First-principles data

Al5GaN5P (P3m1, trigonal), point defect Hg_Al (site 2 of 5), 1 out of 15 by PET-MAD-S 1.6 (machine-learned potential) → substitution energy 5.5 eV
Al (Fm-3m), (110) surface, 8.5 Å film by DFT-PBEsol → WF 3.9 eV; vs expt.: work function = 4.06 eV (fcc, (110) face)
gallium monosulfide (R-3m, rhombohedral), isolated sheet, 3-layer slab by HSE06@PBE → E_vac − E_VBM 6.2 eV; vs expt.: GaS (P63/mmc): ionisation energy = 6.5 eV (ultraviolet photoemission in ultrahigh vacuum)
ordered Ga0.8Al0.2Sb (Imm2, orthorhombic) by optB88-vdW → ΔH_f -0.2 eV/atom
ReS4W (Cm, monoclinic), isolated sheet, 1-layer by PBE+D3(BJ) → mean nearest-neighbour (NN) spacing 2.394 Å, thickness d from the bottommost to the topmost atom 3.308 Å, lattice parameter along the a axis 3.110 Å, b-axis lattice constant 5.487 Å
CdPt2Sr2 (Immm, orthorhombic) by DFT-r2SCAN → electronic density of states near the Fermi level (within about 0.2 eV) 0.422 states/eV per atom
CuHf2Pt, (110)-oriented slab, about 9 Å thick, with zinc in place of the outermost copper by DFT-r2SCAN → electronic density of states near the Fermi level (within about 0.2 eV) 0.885 states/eV per atom
CoNi2Si6 (Immm), (100) surface, 7.6 Å film by r2SCAN+rVV10 → WF 5.0 eV
S5Te3TiVW2 (Cm, monoclinic) by r2SCAN+rVV10 → computed band-gap energy 0.0 eV
rock-salt RbBr (Fm-3m), (110) surface, 4.8 Å film by PBE+D3 (remark: doubtful: it includes the strain energy of another functional's geometry) → surface energy 0.3 J/m²
TaTi (Pm-3m, cubic) by DFT (LDA) → electronic density of states near the Fermi level (within about 0.4 eV) 1.825 states/eV per atom
S2Se2SnZr (P2/m, monoclinic) by PBE+D3(BJ) → V/N 24 A^3/atom
Cs4Si2As3P (Cm) by MACE-MPA-0 (machine-learned potential) → V/N 35 A^3/atom
ordered Ge1.5Si1.5N4 (P-6, hexagonal), point defect H_i^0, 28-site supercell by DFT-r2SCAN → computed largest gap near E_F 3.818 eV, computed occupied-unoccupied gap 0.000 eV
Cd5MgS3Se3 (Pm, monoclinic), point defect Se_i^0, 24-atom cell, chemical potentials of the pure elements by PET-OMat-S (machine-learned potential) → E_f 1.7 eV
Cr2O7V2 (C2/m, monoclinic) by DFT-PBE → lattice parameter along the a axis 6.025 Å, b-axis lattice constant 8.699 Å, c-axis length 5.061 Å